{"formula": "monoclinic LiC₂Se₂", "sg": "No. 12", "xc": "LDA", "formation energy [eV per atom]": 0.2}
{"formula": "rhombohedral ordered GaSe₀.₅S₀.₅", "sg": "No. 160", "xc": "r²SCAN+D3(BJ)", "unit-cell parameter a [Å]": 3.667, "unit-cell parameter c [Å]": 23.63, "density [g cm⁻³]": 4.534, "nearest-neighbor distance averaged over all atoms [Å]": 2.392, "d_min(S–first shell) [Å]": 2.355, "longest S bond length in the first coordination shell [Å]": 2.355}
{"formula": "monoclinic ordered PbS₀.₇₅Te₀.₂₅", "sg": "No. 12", "xc": "HSE06", "theoretical E_g (direct) [eV]": 0.989}
{"formula": "orthorhombic In₂AlP₃", "sg": "No. 63", "xc": "r2SCAN", "D(E) averaged from about 0.4 eV below to about 0.4 eV above E_F [states/eV per atom]": 0.402}
{"formula": "Ti4Co3IrP4", "sg": "P-43m", "case": "on the lattice of Ti4Co3IrAs4", "xc": "HSE06", "theoretical E_g (direct) [eV]": 1.452, "median optical transition energy [eV]": 4.388}
{"formula": "cubic Sc₂GeSe₄", "sg": "No. 227", "xc": "PBEsol", "elastic stiffness constant C44 [GPa]": 9.92, "ν_VRH": 0.414, "longitudinal wave speed c_L in a polycrystal [km s⁻¹]": 3.879, "isotropic aggregate V_S [km s⁻¹]": 1.486, "Θ_D (elastic) [K]": 171.5}
{"formula": "rhombohedral BeCd₃TeSe₃", "sg": "No. 160", "xc": "GLLB-SC", "theoretical E_g (direct) [eV]": 1.954}
{"formula": "rhombohedral Co₂CuSi₂", "sg": "No. 160", "xc": "RPA@r²SCAN", "remark": "doubtful: it includes the strain energy of another functional's geometry", "formation energy [eV per atom]": -0.1}
{"formula": "triclinic FrCs₃H₄O₄", "sg": "No. 1", "case": "P1-ordered, unlike-pair fraction 45%", "xc": "PET-MAD-S 1.6 (machine-learned potential)", "volume per atom [Å^3/atom]": 19}
{"formula": "cubic BaSrHgSi", "sg": "No. 216", "xc": "sX-LDA", "remark": "doubtful: the gap is so narrow that the bands may be crossed or inverted", "theoretical bandgap energy [eV]": 0.1}
{"formula": "tetragonal HfZr₄MoSi₄", "sg": "No. 83", "xc": "MACE-MPA-0 (machine-learned potential)", "elastic stiffness constant C44 [GPa]": 121.9, "ν_VRH": 0.245, "longitudinal wave speed c_L in a polycrystal [km s⁻¹]": 6.126, "isotropic aggregate V_S [km s⁻¹]": 3.561, "Θ_D (elastic) [K]": 451.1}
{"formula": "KMoOsO6", "sg": "P312", "xc": "PBEsol", "D(E) averaged from about 0.4 eV below to about 0.4 eV above E_F [states/eV per atom]": 0.498, "spin polarisation near the Fermi level [%]": 3.12, "largest local spin magnetic moment μ_spin [μB]": 0.859}
{"formula": "Co3CuInSn", "sg": "P3m1", "xc": "PBEsol", "volume per atom [Å^3/atom]": 13}
{"formula": "monoclinic In₃B₂Sb₅", "sg": "No. 12", "xc": "r2SCAN", "density [g cm⁻³]": 6.497, "nearest-neighbor distance averaged over all atoms [Å]": 2.673, "unit-cell parameter a [Å]": 14.59, "b-axis lattice constant [Å]": 3.436, "unit-cell parameter c [Å]": 11.96, "β (conventional cell) [°]": 123.8}
{"formula": "orthorhombic ordered In₀.₈Al₀.₂P₀.₈Sb₀.₂", "sg": "No. 44", "case": "(001) in-plane biaxial strain of -3%", "xc": "PET-MAD-S 1.6 (machine-learned potential)", "volume per atom [Å^3/atom]": 25}
{"formula": "C22H32Se4", "sg": "P-1", "xc": "HSE06+D3(BJ)", "theoretical E_g (direct) [eV]": 2.451, "hole effective mass m_h* harmonically averaged over directions [m_0]": 1.842}
{"formula": "hexagonal MnCrB₄", "sg": "No. 191", "xc": "PBEsol", "formation energy [eV per atom]": -0.4}
{"formula": "trigonal ordered Hf₀.₂₅Zr₀.₇₅Se₁.₅Te₀.₅", "sg": "No. 156", "case": "under 3 GPa pressure", "xc": "r²SCAN+D3(BJ)", "volume per atom [Å^3/atom]": 25}
{"formula": "tetragonal MgHg₂Be₂Se₅", "sg": "No. 119", "xc": "PET-OMat-S (machine-learned potential)", "formation energy [eV per atom]": -0.6}
{"formula": "CaF2-type nickel disilicide", "case": "(001) in-plane biaxial strain of -0.75%", "xc": "WC", "volume per atom [Å^3/atom]": 13, "experiment": "unstrained NiSi2 (Fm-3m): volume = 13.17 Å³/atom (diffraction)"}
{"formula": "Fe3GaCd2", "sg": "P4/mmm", "xc": "MACE-MPA-0 (machine-learned potential)", "lowest zone-center optical phonon frequency (negative if imaginary) [1/cm]": 70.28}
{"formula": "Li2MnGeSe4", "sg": "I-42m", "xc": "HSE06", "hole effective mass m_h* harmonically averaged over directions [m_0]": 0.511, "largest local spin magnetic moment μ_spin [μB]": 4.569}
{"formula": "orthorhombic FeC₄O₄", "sg": "No. 72", "case": "+2% strain along the [100] axis, no transverse cell relaxation", "xc": "mBJ", "theoretical bandgap energy [eV]": 2.9}
{"formula": "tetragonal ScTaMn₄", "sg": "No. 123", "xc": "PBEsol", "D(E) averaged from about 0.2 eV below to about 0.2 eV above E_F [states/eV per atom]": 1.178, "spin polarisation near the Fermi level [%]": 11.55, "largest local spin magnetic moment μ_spin [μB]": 1.271}
{"formula": "trigonal Nb₃S₄Se₂", "sg": "No. 156", "xc": "r²SCAN+D3(BJ)", "volume per atom [Å^3/atom]": 21}
{"formula": "triclinic C₁₀H₁₄MgN₄O₈", "sg": "No. 2", "case": "under 2 GPa pressure", "xc": "rVV10", "volume per atom [Å^3/atom]": 8, "experiment": "C10H14MgN4O8 (P-1) at ambient pressure: volume = 9.69 Å³/atom (293 K, diffraction)"}
{"formula": "monoclinic CaCoS₂O₈", "sg": "No. 12", "case": "[100] axis strained uniaxially by +0.5%", "xc": "r2SCAN", "net spin moment [Bohr magnetons per atom]": 0.2}
{"formula": "monoclinic Sc₆Mn₃AlGa₂C₃", "sg": "No. 12", "case": "[100] axis strained uniaxially by -0.8%", "xc": "r2SCAN", "D(E) averaged from about 0.4 eV below to about 0.4 eV above E_F [states/eV per atom]": 0.365, "ΔE vs. the undeformed cell [meV/atom]": 0.625, "uniaxial normal stress (compression negative) [GPa]": -1.637}
{"formula": "Rb4CsI5", "sg": "Immm", "xc": "PBEsol", "formation energy [eV per atom]": -1.7}
{"formula": "orthorhombic carbon disulphide (CS₂)", "sg": "No. 64", "xc": "r²SCAN+rVV10", "remark": "doubtful", "CBM effective mass [m_0]": 1.42}
{"formula": "Zr3Rh2Ga4", "sg": "P-6", "case": "at 16 GPa", "xc": "r2SCAN", "D(E) averaged from about 0.2 eV below to about 0.2 eV above E_F [states/eV per atom]": 0.276}
{"formula": "CdMnSSe", "sg": "Pmm2", "xc": "SevenNet-l3i5 (machine-learned potential)", "lowest zone-center optical phonon frequency (negative if imaginary) [1/cm]": 33.55}